Compound  Symmetry  Case  Functional  Remark  net spin moment [μB per atom]  experiment
FeHg2F6  P-3m1  -  r2SCAN meta-GGA  -  0.49  -
ordered EuS0.5Se0.5  No. 166  -  r2SCAN+rVV10  -  3.50  -
KCr11O17  R3m  -  r2SCAN meta-GGA  -  1.14  -
Ge2Li2Mn  No. 74  -  DFT (PBE)  -  0.00  -
Mn2Pt3Ni3  P4mm  -  r2SCAN meta-GGA  -  1.33  -
cubic O3SrV  -  (111) biaxial strain, ε = +0.5%  DFT (PBE)  -  0.00  -
hexagonal Gd2O3  P-3m1  +1% biaxial strain in the (0001) plane  DFT (PBEsol)  -  2.80  -
CuMnTe2  No. 164  -  DFT (PBEsol)  -  0.94  -
Fe2K2O7Zn4  No. 136  -  PBE+U  -  0.00  -
CoCu  P-6m2  +0.75% biaxial strain in the (10-10) plane  LDA (VWN)  -  0.76  -
CdNiO2  No. 166  -  PBE+U  -  0.00  -
Fe8ReW3  No. 156  -  r2SCAN meta-GGA  -  1.61  -
Br4CoPd  -  2D sheet, fixed CoNiBr4 cell  DFT (PBEsol)  -  0.50  -
CdGd5Pd2  No. 140  -  PBE+U  -  4.80  -
CoMnS2Te2  No. 6  -  DFT (PBE)  -  0.29  -
FeO3V  No. 155  -  RPBE  -  1.02  FeO3V (phase not stated): saturation moment per atom = 0.03 μB (4.2 K, at 11 kG, weak net moment, vibrating coil magnetometer)
FeGaO5Sr2  No. 69  -  r2SCAN meta-GGA  -  0.00  -
InSbNi2O6  R3  +1% biaxial strain in the (0001) plane  DFT (PBEsol)  -  0.00  -
Al7Co  No. 187  -  DFT (PBEsol)  -  0.04  -
MnNi2Zn  Pmmm  -  optB88-vdW  doubtful: it relaxed to a cell whose proportions differ from the given one's by over 8%  1.09  -
3R-AgNiO2  -  -  DFT (PBE)  -  0.24  -
NiFe  Fmmm  -1% uniaxial strain along [100]  DFT (PBEsol)  -  1.56  unstrained Fe0.5Ni0.5 (alloy, Fm-3m): saturation moment per atom = 1.65 μB (magnetisation)
FeMn3Ni12  No. 123  (001) biaxial strain, ε = +1.5%  DFT (PBEsol)  -  1.14  -
AlCo2Ti  No. 123  -  DFT (PBE)  -  0.22  AlCo2Ti (Fm-3m): net moment = 0.185 μB/atom